ScPd$_2$In$_2$(10$\bar{1}$0) surface (space group P$\bar{3}$m1, no. 164), film thickness 11.8 Å by BEEF-vdW → vacuum work function 4.59 eV
Y$_2$CuSe (space group R$\bar{3}$m, no. 166), lanthanum incorporated on the yttrium sublattice, site fraction 1/14 by HSE12 → near-Fermi-level density of states (DOS, window half-width ≈ 0.4 eV) 0.535 states/eV per atom
NiPS(1 1 0) surface (space group Pca2$_1$, no. 29), film thickness 7.7 Å by r²SCAN → surface energy γ 0.87 J m-2
TaNbZn6 (space group P4/mmm) by BEEF-vdW → near-Fermi-level density of states (DOS, window half-width ≈ 0.4 eV) 0.357 states/eV per atom
NbNi$_2$Al$_5$(1 0 0) surface (space group I4/mmm, no. 139), film thickness 7.9 Å by r²SCAN → vacuum work function 4.43 eV
LiCu$_3$TiTe$_4$ (space group P$\bar{4}$3m, no. 215), neutral lithium on the titanium site, supercell of 36 atoms by r²SCAN+SOC → calculated widest band gap in the vicinity of the Fermi level 0.973 eV, calculated E$_{gap}$ (HOMO-LUMO) 0.000 eV; vs expt.: undoped LiCu3TiTe4 (P-43m): band gap = 1.34 eV (powder, diffuse reflectance)
AgI (silver(I) iodide) (space group P6$_3$mc, no. 186), neutral iodine vacancy (site 1 of 2), supercell of 32 atoms by LDA (remark: doubtful: the moment doesn't fit the electron count, so bands are partly filled on this k-mesh) → net spin magnetisation per cell 0.555 μB, maximum atom-resolved spin moment 0.114 μB
ZrPdAs (space group P6$_3$/mmc, no. 194) by r²SCAN → lattice parameter along the a axis 4.178 Å, c lattice constant 14.24 Å
FeGa (space group R-3m), Mg substituting for Fe (site 1 of 3), 1 in 13 by PBEsol+DMFT → largest local d moment surviving at long times in the paramagnet 1.448 μB, largest instantaneous d-shell magnetic moment 2.130 μB
CrF5 (space group Pbcm), Mn substituting for Cr, 1 in 4 by optB88-vdW → net spin magnetisation per cell 5 μB, maximum atom-resolved spin moment 1.979 μB
BaMg$_2$Ge$_2$(1 0 0) surface (space group I4/mmm, no. 139), film thickness 9.2 Å by HSE (remark: doubtful: it includes the strain energy of another functional's geometry) → surface energy γ 0.87 J m-2
BeTlSbCl$_6$ (space group P3, no. 143), 2D slab, number of layers: 1 by rVV10 (remark: doubtful) → EA 2.00 eV
Sr$_2$OBr$_2$ (space group Ibam, no. 72), phosphorus incorporated on the oxygen sublattice, site fraction 1/6 by GGA-PBEsol → net spin magnetisation per cell 1 μB
BaCaZnSb$_2$ (space group Cmc2$_1$, no. 36), germanium incorporated on the antimony sublattice (8-fold site), site fraction 1/12 by GGA-PBEsol → calculated E$_{gap}$ (HOMO-LUMO) 0.000 eV
HfCoSi2 (space group Cmcm), (001) surface, 7.8 Å film by HSEsol (remark: doubtful) → vacuum work function 4.47 eV
(101) BrCl2RbSr surface (space group #127), d_slab = 4.7 Å by r²SCAN → EA 2.10 eV